Computed values

WC run on Heusler HfCo2Sn finished: total magnetic moment per atom = 0.48 μB/atom [lab value: net moment = 0.502 μB/atom (or 2.15 when corrected for impurity phases, extrapolated to 0 K, by SQUID magnetometry, on an arc-melted, annealed sample)]
TASK run on SrVF6 in Fm-3m finished: total magnetic moment per atom = 0.12 μB/atom
r2SCAN+rVV10 run on CoPd3 in P6_3/mmc finished: total magnetic moment per atom = 0.80 μB/atom [lab value: CoPd3 (phase not stated): saturation moment per atom = 0.84 μB]
GGA-PBEsol run on Zr2PdMn3Al2 in P3m1, (10-10)-plane biaxial strain: +1.6% finished: total magnetic moment per atom = 0.97 μB/atom
LDA run on Mo3VS3Se5 in P3m1 finished: total magnetic moment per atom = 0.03 μB/atom
LDA run on Hf4Ru3Co in Pmmm, (001)-plane biaxial strain: -0.5% finished: total magnetic moment per atom = 0.00 μB/atom
HSEsol run on La2MnZnAs2S2 in P-4m2, (100)-plane biaxial strain: -0.5% finished: total magnetic moment per atom = 0.00 μB/atom
GGA-PBEsol run on Ti4CoSe8 in C2/m finished: total magnetic moment per atom = 0.07 μB/atom
GGA-PBEsol run on TiHf2NbO8 in C222 finished: total magnetic moment per atom = 0.02 μB/atom
GGA-PBEsol run on Mn2Fe3Ni2 in I4mm (remark: doubtful: the cells may be in different spin or electronic states, so their differences needn't come from the stated change) finished: total magnetic moment per atom = 0.45 μB/atom
GGA-PBEsol run on Sc4Fe3Pd in Cmmm (remark: doubtful: it relaxed to a cell whose proportions differ from the given one's by over 8%) finished: total magnetic moment per atom = 0.18 μB/atom
r²SCAN run on MnFePd2 in I4/mmm, using the TiFePd2 cell parameters finished: total magnetic moment per atom = 1.96 μB/atom
CAM-B3LYP run on CuCoRhF6 in P312, uud spin arrangement finished: total magnetic moment per atom = 0.11 μB/atom
AM05 run on FeCoNi2 in I4/mmm, -2.4% biaxial strain in the (001) plane finished: total magnetic moment per atom = 1.38 μB/atom
HSE run on AgNi2IO6 in R3, (0001)-plane biaxial strain: -2% (remark: not the ground state) finished: total magnetic moment per atom = 0.40 μB/atom
rMS-RPBEl run on V2IrNi2Si4 in P3m1, +2% strain along [0001], no Poisson relaxation finished: total magnetic moment per atom = 0.19 μB/atom